Calculated properties

At the B3PW91 level, tetragonal AlGa2BSb4 [P-42m, tetragonal] shows a calculated smallest direct gap of 1.211 eV. At the PBEsol0 level, monoclinic GaAl3InPAs4 [Cm, monoclinic] shows a volume of 22.9 Å³ per atom. According to HISS+SOC, tetragonal CdSiN2 [I-42d, tetragonal] (at 10 GPa) has a calculated smallest direct gap of 4.683 eV. At the PBEsol level, rhombohedral BiTeF [R-3m, rhombohedral] shows a hole mass (harmonic mean over directions) of 0.555 m_e, a shear modulus (Hill average) of 15.07 GPa, a Young's modulus (Hill average) of 41.64 GPa, an elastic constant C11 of 89.76 GPa and an elastic constant C12 of 41.14 GPa. According to HSE06, rhombohedral In6Au2CuPd3 [R-3, rhombohedral] has a calculated band gap of 0.00 eV. According to r2SCAN, C11b AlCr2 [I4/mmm, tetragonal] (+0.8% biaxial strain in the (110) plane) has a lowest optical phonon at the zone centre (negative if imaginary) of 225.3 cm⁻¹. At the HSE06+BSE level, tetragonal magnesium orthosilicate [I-42d, tetragonal] (at 1.5 GPa) shows a binding energy of the lowest direct exciton of 0.794 eV and a refractive index at 589 nm with excitons of 1.717. Measurements on Mg2SiO4 (olivine) at ambient pressure find a refractive index of 1.651 (at 589 nm, mean index). According to PBEsol, cubic Au4CdSc [F-43m, cubic] has a formation energy of -0.33 eV per atom. At the r2SCAN level, CdZnTe2 [R3m] shows a formation energy of -0.54 eV per atom. According to PET-MAD-S 1.6+D3(BJ) (machine-learned potential), orthorhombic SnHfO4 [Cmmm, orthorhombic] has a volume of 12.2 Å³ per atom. According to PET-OMat-S (machine-learned potential), monoclinic BiAg2AsO6 [C2, monoclinic] (+1.2% uniaxial strain along [100]) (remark: without LO-TO splitting) has a highest zone-center phonon of 590 cm⁻¹. At the PBEsol level, orthorhombic BiGaO4 [Cmmm, orthorhombic] shows a formation energy of -1.27 eV per atom. According to B3LYP+SOC, trigonal Mg3HgSe3Te [P3m1, trigonal] (-1.2% biaxial strain in the (11-20) plane) has a calculated smallest direct gap of 1.255 eV, an energy relative to the unstrained cell of 1.808 meV/atom and a mean in-plane stress, positive in tension of -0.804 GPa. At the r2SCAN+D3(BJ) level, 1T-hafnium disulfide (+3% shear strain between [1-100] and [11-20]) (remark: without LO-TO splitting) shows a highest zone-center phonon of 336 cm⁻¹. When unstrained HfS2 (P-3m1) is measured, the highest zone-centre phonon is 336 cm⁻¹ (single crystal, Raman scattering). At the r2SCAN level, tetragonal ZnRu3 [P4/mmm, tetragonal] shows a density of 11.31 g/cm³, a mean distance to the nearest neighbour of 2.648 Å, a lattice constant a of 2.716 Å, a lattice constant c of 7.337 Å and a mean distance from the Ru site to its 12 nearest neighbours of 2.672 Å. At the PBEsol+D3(BJ) level, tetragonal AlBAs2 [P-4m2, tetragonal] (+1.5% biaxial strain in the (001) plane, other dimensions held) shows an energy relative to the unstrained cell of 5.293 meV/atom and a mean in-plane stress, positive in tension of 3.174 GPa.